Computed values

Within MACE-MPA-0 (machine-learned potential), CoTe (cobalt(II) telluride) [#194] is found to have a volume of 17.7 Å³ per atom. ordered Hf0.75Zr0.25N [#139] (under biaxial strain of +2.4% in the (110) plane) was studied in DFT (PBE), where its volume equals 12.2 Å³ per atom. YSc4InN6 [P4mm] was studied in MACE-MPA-0 (machine-learned potential), where its volume equals 12.4 Å³ per atom. Within DFT (PBEsol), Li2Sb2O3Te3 [#146] is found to have a volume of 20.6 Å³ per atom. MnP-type nickel monosilicide (under uniaxial strain of -2% in the [001] direction) was studied in PET-OMat-S (machine-learned potential), where its volume equals 12.1 Å³ per atom. When unstrained NiSi (Pnma) is measured, the volume is 12.10 Å³/atom (diffraction). Within DFT (PBEsol), ε-cobalt monosilicide is found to have a volume of 10.5 Å³ per atom. BiVO4 (bismuth vanadate) [#115] (at a pressure of 10 GPa) was studied in rev-vdW-DF2 (remark: doubtful: it relaxed to a cell whose proportions differ from the given one's by over 8%), where its volume equals 10.6 Å³ per atom. In the lab, BiVO4 (Pbcn) at ambient pressure shows a volume of 13.46 Å³/atom (diffraction). Within rigid-ion Morse (force field), ordered BaZr0.5Ti0.5O3 [#99] (remark: doubtful) is found to have a volume of 13.9 Å³ per atom. Within DFT (r2SCAN), Hf2WCrN2 [#99] is found to have a volume of 12.5 Å³ per atom. Within PET-OMat-S (machine-learned potential), In2PSb [R3m] is found to have a volume of 31.4 Å³ per atom. B27 titanium monosilicide was studied in vdW-DF-cx, where its volume equals 14.7 Å³ per atom. Within PET-OMat-S (machine-learned potential), ordered Ge2.5Si1.5C [#8] is found to have a volume of 17.4 Å³ per atom. Co4HfNbSi4 [#65] (under biaxial strain of +0.8% in the (010) plane) was studied in DFT-LDA, where its volume equals 12.6 Å³ per atom. Within r²SCAN+D3(BJ), TeSe3 [#123] is found to have a volume of 24.4 Å³ per atom. D022 TiAl3 [I4/mmm] was studied in DFT (PBEsol), where its volume equals 15.6 Å³ per atom. Within DFT (PBEsol), Sn3N4 (tin nitride) [#159] (under uniaxial strain of -1.2% in the [1-100] direction) is found to have a volume of 16.8 Å³ per atom.